formula  space group  case  theory  remark  result  experiment
UPtSn  No. 189  +1.5% uniaxial strain parallel to [1-100]  PBEsol  doubtful  shortest distance from Sn to its first shell of neighbours 2.763 Å; longest distance from Sn to its first shell of neighbours 2.800 Å  -
C3H5ClN2O  No. 14  -  rVV10  -  formation energy -0.27 eV per atom  -
NiPt6In  No. 123  +2% (100) biaxial strain  PBEsol  -  volume 15.1 Å³ per atom  -
RuNi3Co2  No. 156  -  PET-OMat-S (machine-learned potential)  -  elastic constant C44 90.76 GPa; Poisson's ratio (Hill average) 0.282; longitudinal speed of sound in a polycrystal 5.920 km/s; transverse speed of sound in a polycrystal 3.260 km/s; elastic Debye temperature 479.8 K  -
Zr4PbC2Se  No. 187  -  PBEsol  -  density of states within about 0.2 eV of the Fermi level 0.359 states/eV per atom; shear modulus (Hill average) 91.58 GPa; Young's modulus (Hill average) 225.7 GPa; elastic constant C11 252.9 GPa; elastic constant C12 69.58 GPa; elastic constant C13 91.23 GPa  -
6R-tantalum disulfide  -  [11-20]–[0001] shear strain: +1.2%  rev-vdW-DF2  -  density of states within about 0.2 eV of the Fermi level 0.577 states/eV per atom; energy relative to the unstrained cell 0.145 meV/atom; shear stress 0.213 GPa  -
PtCu5  Cmmm  at 5 GPa  PBEsol  -  volume 11.7 Å³ per atom  -
AlBN2  No. 25  P = 6 GPa  r2SCAN+rVV10  -  volume 9.6 Å³ per atom  -
HgCdSeTe  No. 156  -  Stillinger-Weber (force field)  -  bulk modulus 47 GPa  -
Re3Si  No. 225  -  PBEsol  -  volume 13.9 Å³ per atom  -
O3-lithium chromium oxide  -  +1.6% uniaxial strain parallel to [0001]  WC  not the ground state  magnetic moment 0.75 μB per atom  -
TiIr  No. 51  -  SCAN  doubtful  extinction coefficient at 589 nm 3.038  -
GdSF  P4/nmm  -  LDA  -  computed band gap 0.83 eV  band gap 2.53 eV (optical absorption edge)
Li4NCl  R-3m  +1.5% biaxial strain in the (10-10) plane  PBEsol  -  strain normal to the (10-10) plane -0.595 %  -
Ru2PtCu4Al3  No. 156  -  MACE-MPA-0 (machine-learned potential)  without LO-TO splitting  highest zone-center phonon 351 cm⁻¹  -
NbPdSi  No. 62  +2% uniaxial strain parallel to [100]  optB86b-vdW  -  density of states within about 0.4 eV of the Fermi level 0.558 states/eV per atom  -
Au2InSn  No. 59  orthorhombic Pmmn starting cell  RPA@r2SCAN  doubtful: it includes the strain energy of another functional's geometry  formation energy -0.19 eV per atom  -
Pt3Ni3Ge4  No. 8  -  MACE-MPA-0 (machine-learned potential)  -  shear modulus (Hill average) 49.00 GPa; Young's modulus (Hill average) 132.4 GPa; Poisson's ratio (Hill average) 0.351; longitudinal speed of sound in a polycrystal 4.274 km/s; transverse speed of sound in a polycrystal 2.046 km/s; elastic Debye temperature 278.2 K  -
Mg2Al2S2Se3  No. 164  -  r2SCAN+D3(BJ)  -  volume 21.7 Å³ per atom  -
Hg2Sn2AsSb3  Amm2  -  HSE06  -  computed band gap 0.00 eV  -
AlGaSe2Te  No. 160  P = 8 GPa  r2SCAN+D3(BJ)  -  volume 20.4 Å³ per atom  -
ZnHg2S2Se  No. 5  -  LDA  -  computed smallest direct gap 0.878 eV  -
Ta7VAu4  No. 107  -  PET-OMat-S (machine-learned potential)  -  bulk modulus 186 GPa  -
HgMg4S5  No. 82  +3% uniaxial strain parallel to [110]  PBEsol  -  hole mass (harmonic mean over directions) 0.637 m_e; energy relative to the unstrained cell 2.515 meV/atom; uniaxial stress, positive in tension 1.218 GPa  -
calcium oxide  No. 221  -  r2SCAN  -  formation energy -2.74 eV per atom  CaO (lime, Fm-3m): formation enthalpy -634.92 kJ/mol (298.15 K)
Ga2SeS  No. 160  +1% (0001) biaxial strain  HSE06@PBE  -  computed smallest direct gap 1.816 eV  -
Sr5PbSe6  No. 162  -  PBEsol  -  computed band gap 2.21 eV  -
Lu3ScSb4  No. 221  +1.5% uniaxial strain parallel to [111]  r2SCAN  -  uniaxial stress, positive in tension 0.752 GPa  -
PdAu2Fe4  Cmmm  -  EAM (force field)  -  lowest optical phonon at the zone centre (negative if imaginary) 25.82 cm⁻¹  -
MnTe2  Fd-3m  -  r2SCAN+rVV10  -  density 6.333 g/cm³; mean distance to the nearest neighbour 2.708 Å; lattice constant a 10.92 Å; shortest distance from Mn to another atom 2.708 Å  MnTe2 (Pa-3): density 6.15 g/cm³ (from lattice constant)
Ni7Sn  No. 187  -  PET-OMat-S (machine-learned potential)  -  formation energy -0.02 eV per atom  -
InAlBAs3  No. 6  Pm configuration, 67% heteroatomic pairs  r2SCAN  -  energy relative to the P3m1 order with 33% unlike pairs -24.10 meV/atom  -